NbRu5Ge4 (P4/mmm) was studied in DFT (r2SCAN), where its cell length a equals 3.004 angstrom, its c lattice constant equals 15.52 angstrom, its density equals 10.54 g cm⁻³ and its average nearest-neighbour interatomic distance equals 2.598 angstrom.

C10H4Cl5NO2S (P-1) (-1% uniaxial strain along [001]) was studied in r2SCAN+D3(BJ), where its cell length a equals 6.652 angstrom, its cell length b equals 10.61 angstrom, its c lattice constant equals 10.60 angstrom, its density equals 1.828 g cm⁻³, its average nearest-neighbour interatomic distance equals 1.343 angstrom and its distance from sulfur to the closest atom in its first coordination shell equals 1.733 angstrom. Experimentally, C10H4Cl5NO2S (P-1) has a = 6.65, b = 10.787, c = 10.857 Å (single crystal, 293.5 K, single-crystal X-ray diffraction, on the paper's own axes).

tetragonal Ge2 Mn1 Ni1 Sr1 (I4̄m2, No. 119) (-1.5% biaxial strain parallel to (110)) was studied in DFT-PBEsol, where its cell length a equals 4.130 angstrom, its c lattice constant equals 10.34 angstrom, its density equals 6.526 g cm⁻³, its average nearest-neighbour interatomic distance equals 2.554 angstrom, its distance from germanium to the closest atom in its first coordination shell equals 2.395 angstrom and its maximum distance from Ge to its first-shell neighbors equals 2.395 angstrom.

Within DFT-PBEsol, monoclinic Cr1 N4 Nb1 Ti2 (Cm, No. 8) (uud state) is found to have a cell length a of 5.155 angstrom, a cell length b of 2.978 angstrom, a c lattice constant of 9.930 angstrom, a density of 6.561 g cm⁻³ and an average nearest-neighbour interatomic distance of 2.079 angstrom.